DFT results

A sheet of CaZnCl4 (+0.75% biaxial strain in its plane) was studied in HSE06@PBE, where its theoretical direct band gap equals 5.652 eV.

ordered Sn₀.₅Ge₀.₅O (space group No. 129) (ε_biax = -1.5% in the (001) plane) was studied in r2SCAN+rVV10, where its lattice constant a equals 3.626 Å, its c-axis length equals 9.144 Å, its calculated density equals 6.168 g/cc, its avg. NN distance rNN equals 2.125 Å, its minimum first-shell distance around Sn equals 2.180 Å and its longest Sn bond length in the first coordination shell equals 2.180 Å.

A sheet of YLuCl6 (+1.5% biaxial strain in its plane) was studied in r2SCAN (remark: without LO-TO splitting), where its highest optical phonon frequency at Γ equals 289 cm⁻¹.

LiAgAu2I8 (space group P-1) was studied in PBE+D3(BJ), where its ΔEf equals -0.55 eV/atom.

Within EAM (force field), FeCoNi₂ (space group No. 51) is found to have an incompressibility of 160 GPa.

Within PBE, tetragonal WSi2 (space group I4/mmm) is found to have a ΔEf of -0.33 eV/atom. Measurements on it find a formation enthalpy of -22.2 kcal/mol, or -0.321 eV/atom (298 K, listed as formation energy).

La₂FeAlO₆ (space group No. 87) was studied in PBE (remark: doubtful: the run may have ended in a false, metastable or unconverged electronic or spin state), where its atomic volume equals 11.4 Å^3/atom.

Within r2SCAN, HfNb₂CN₂ (space group No. 164) is found to have an atomic volume of 11.4 Å^3/atom.

zircon-type scandium phosphate (space group No. 141) (ε_biax = -1% in the (001) plane) was studied in PBE, where its atomic volume equals 10.7 Å^3/atom. As measured, unstrained ScPO4 (I41/amd) has a volume of 10.50 Å³/atom (diffraction).

PtNi₃Si₄ (space group No. 146) was studied in PET-MAD-S 1.6 (machine-learned potential), where its atomic volume equals 12.1 Å^3/atom.

Within rev-vdW-DF2, Ge₂SbScTe₅ (space group No. 156) (+1% [11̄00] uniaxial strain) is found to have a hole eff. mass (directional harmonic avg.) of 0.130 m₀, a strain energy of 0.527 meV atom⁻¹ and an applied uniaxial stress (σ > 0 for tension) of 0.597 GPa.

SnGeSi₂O₈ (space group No. 5) was studied in LDA (remark: doubtful: it includes the strain energy of another functional's geometry), where its ΔEf equals -2.35 eV/atom.

CdZnSnO4 (space group Pmc21) (at 4 GPa) was studied in HSE06@PBE, where its theoretical band-gap energy equals 2.28 eV.

Within PBEsol, SrBi₂O₆ (space group No. 162) (+3% [0001] uniaxial strain) is found to have an atomic volume of 16.3 Å^3/atom. Experiment gives unstrained SrBi2O6 (P-31m) a volume of 15.77 Å³/atom (diffraction).

Within PBEsol+D3(BJ), aluminum oxide (Al₂O₃) (space group No. 160) is found to have a theoretical direct band gap of 4.091 eV. In experiments on Al2O3 (corundum, R-3c), the band gap is 9.1 eV (300 K, normal-incidence specular reflectance).

Within r2SCAN, Ga₂AlP₃ (space group No. 119) is found to have an atomic volume of 20.6 Å^3/atom.

Within PBE, Ag2CeAs2 (space group P-3m1) (-1.5% biaxial strain in the (10-10) plane) (remark: without LO-TO splitting) is found to have a highest optical phonon frequency at Γ of 173 cm⁻¹.

fluorite-type lanthanum dihydride (space group No. 225) was studied in r2SCAN, where its average DOS within approximately ±0.2 eV of the Fermi level equals 0.305 states/eV per atom, its Fermi-surface average of vF equals 5.327 10⁵ m/s, its VRH shear modulus G equals 36.92 GPa, its Hill Young's modulus EH equals 92.92 GPa, its second-order elastic constant C11 equals 94.13 GPa and its second-order elastic constant C12 equals 49.14 GPa.

Within SCAN, ordered Sc₀.₂₅In₀.₇₅N (space group No. 221) is found to have an atomic volume of 12.3 Å^3/atom.

Within PBE, Y2GeSiO7 (space group Cm) is found to have a ΔEf of -2.90 eV/atom.

Within PBE, CsCl-type TiAu is found to have an average DOS within approximately ±0.2 eV of the Fermi level of 1.156 states/eV per atom, a Fermi-surface average of vF of 2.744 10⁵ m/s, a spin polarization around the Fermi energy of 24.49 % and a largest atomic spin magnetic moment of 0.611 μB. Experiment gives TiAu (Pmma) an ordered moment of 0.15 μB (for Ti, at 2 K, by neutron diffraction, on a polycrystal).

NiAuGe2 (space group Pmn21) was studied in PBE (remark: doubtful), where its average DOS within approximately ±0.2 eV of the Fermi level equals 0.565 states/eV per atom.

Ge₃Si₁₁ (space group No. 160) was studied in Tersoff (force field), where its incompressibility equals 93 GPa.

Ru₇B₃ (space group No. 186) (ε_biax = +2% in the (101̄0) plane) was studied in r2SCAN, where its average DOS within approximately ±0.4 eV of the Fermi level equals 0.860 states/eV per atom, its strain energy equals 13.48 meV atom⁻¹ and its average in-plane stress (σxx + σyy)/2 (tensile > 0) equals 9.163 GPa.